Computed values

GFN1-xTB (tight binding) predicts that β-tungsten (under biaxial strain of +2.4% in the (110) plane, other dimensions fixed) has a ΔE vs. the undeformed cell of 34.92 meV per atom and an average in-plane stress (tensile positive) of 12.03 GPa.

SG4 predicts that Ta₃In in Pm3̄n (at 6 gigapascals) has a near-Fermi-level density of states (DOS, window half-width ≈ 0.2 eV) of 1.436 states/eV per atom.

DFT-r2SCAN gives NbRhSn in F4̄3m a volume of 19.6 Å^3/atom. Experiment gives it a volume of 19.21 Å³/atom (diffraction).

MACE-MPA-0 (machine-learned potential) gives InMnSn in P4/nmm a volume of 21.7 Å^3/atom.

DFT-PBEsol gives In₃BN₄ in P4̄3m (at 3 gigapascals) a near-Fermi-level density of states (DOS, window half-width ≈ 0.2 eV) of 0.042 states/eV per atom.

DFT (LDA) gives Sc₃GeSe₂ in Immm a lowest zone-center optical phonon frequency (negative if imaginary) of 108.8 1/cm.

DFT-r2SCAN predicts that CoAlO₃ in R3̄ has a lowest zone-center optical phonon frequency (negative if imaginary) of 312.3 1/cm.

PET-MAD-S 1.6 (machine-learned potential) predicts that niobium arsenide in I4₁md (shear strain of +1.8% between the [100] and [001] directions) has a ΔE vs. the undeformed cell of 1.513 meV per atom and a shear stress τ of 1.606 GPa.

SevenNet-l3i5 (machine-learned potential) predicts that Ag₂PdS₂ in Cmc2₁ (remark: doubtful: it relaxed to a cell whose proportions differ from the given one's by over 8%; without LO-TO splitting) has a highest phonon wavenumber at q = 0 (without LO–TO splitting) of 303 1/cm.

DFT-PBEsol gives MgGa₂HfO₆ in R3 (under uniaxial strain of +2.4% in the [112̄0] direction, other dimensions fixed) an εs of 17.4.

PBEsol on HSE06 bands + spin-orbit coupling predicts that InN in F-43m (+1.2% uniaxial strain along [111]) (remark: doubtful) has a hole mobility μh at 300 K (averaged over directions) of 111.4 cm²/(V s), a μh along the stress axis at 300 K of 58.71 cm²/(V s) and a μp (⊥ stress, avg., 300 K) of 137.8 cm²/(V s). In the lab, unstrained InN (wurtzite, P63mc) shows a hole mobility of 30 cm²/(V s) (300 K).

PET-OMAD-S (machine-learned potential) predicts that AgGa3As2Se2 in P-4m2 has a volume of 23.5 Å^3/atom.

DFT-r2SCAN gives Ga₄As₂BiP in I4̄ ((110)-plane biaxial strain: -0.8%) a (110) out-of-plane strain of 0.436 %.

PBEsol+DMFT gives TiTa3 in P4/nmm (on the lattice of TiV3) a largest screened d-shell local moment in the paramagnetic phase of 0.174 μB, an instantaneous d-shell moment (maximum over sites) of 1.649 μB and a quasiparticle mass enhancement of 1.060.

PET-MAD-S 1.6+D3(BJ) (machine-learned potential) gives Al₄Te₂SeS in R3m a volume of 27.0 Å^3/atom.

rVV10 predicts that orthorhombic lead monoxide has a lowest zone-center optical phonon frequency (negative if imaginary) of 55.81 1/cm.

BEEF-vdW predicts that La₄Pt₂Cu₃Ag₃ in Fmm2 (remark: doubtful: it relaxed to a cell whose proportions differ from the given one's by over 8%) has a near-Fermi-level density of states (DOS, window half-width ≈ 0.4 eV) of 0.713 states/eV per atom and an enthalpy of mixing ΔH_mix from the Pmm2 end members La₂PtCu₃ and La₂PtAg₃ of 16.40 meV per atom.

DFT-PBEsol gives BaCu₂GeSe₄ in I222 ((001)-plane biaxial strain: +1.5%) a lowest zone-center optical phonon frequency (negative if imaginary) of -37.43 1/cm.

DFT (LDA) gives Al₂ZnGeN₄ in I4̄ a volume of 10.5 Å^3/atom.

DFT-r2SCAN gives Mg2ZnO3 in Cmc21 a κl,avg (300 K) of 29.05 W m-1 K-1 and an average κL at 300 K (isotopically pure) of 30.84 W m-1 K-1.

DFT-PBEsol predicts that V₂PdN in P6₃/mmc has a ΔEf of -0.85 eV atom⁻¹.

DFT (LDA) gives InGeSbTe₃ in P3m1 (remark: doubtful: the gap is so narrow that the bands may be crossed or inverted) a calculated electronic band gap of 0.12 eV.

r2SCAN+SOC predicts that In₂LuAlS₆ in R3 has a volume of 21.3 Å^3/atom.

DFT-r2SCAN gives GaScO₃ in R3c a ρ_calc of 5.097 g/cm3, a mean distance to the closest neighbouring atom of 1.957 angstrom, a lattice parameter a of 5.168 angstrom, a cell parameter along the c axis of 13.75 angstrom and a mean bond length between the Ga site and its 6 nearest neighbours of 2.017 angstrom.

DFT (LDA) predicts that Ag2BiAsO6 in C2 (+1.2% uniaxial strain along [100]) has a volume of 13.2 Å^3/atom.

BEEF-vdW predicts that stannite copper zinc tin sulfide has a volume of 20.9 Å^3/atom. Experiment gives Cu2ZnSnS4 (I-4) a volume of 20.02 Å³/atom (293 K, diffraction).

DFT-PBEsol gives K₂Li₂PtO₄ in C2/m (-0.5% axial strain in the [001] direction) a ΔE vs. the undeformed cell of 0.088 meV per atom and a uniaxial tensile stress (negative in compression) of -0.455 GPa.

revPBE0 gives Rb₂YSbTe₄ in P2/m (lattice parameters set to K₂YSbTe₄ values) a calculated electronic band gap of 2.38 eV.

PET-OMAD-S (machine-learned potential) gives ScZrP₂ in I4₁/amd an elastic stiffness constant C44 of 39.34 GPa, a Poisson's ratio (Voigt–Reuss–Hill average) of 0.268, a longitudinal wave velocity of the polycrystalline aggregate of 6.762 km/s, a transverse acoustic velocity vT in polycrystalline form of 3.809 km/s and an elastic-constant Debye temperature TD of 482.3 K.

SG4 predicts that SrPd7 in Fm-3m (on the lattice of CaPd7) has a near-Fermi-level density of states (DOS, window half-width ≈ 0.2 eV) of 1.346 states/eV per atom.

PET-OMAD-S (machine-learned potential) predicts that LaTiP2 in R-3m has an elastic stiffness constant C44 of 82.77 GPa, a Poisson's ratio (Voigt–Reuss–Hill average) of 0.258, a longitudinal wave velocity of the polycrystalline aggregate of 5.761 km/s, a transverse acoustic velocity vT in polycrystalline form of 3.292 km/s and an elastic-constant Debye temperature TD of 402.3 K.

optB88-vdW gives Al₂GaAs₃ in R3 (remark: without LO-TO splitting) a highest phonon wavenumber at q = 0 (without LO–TO splitting) of 349 1/cm.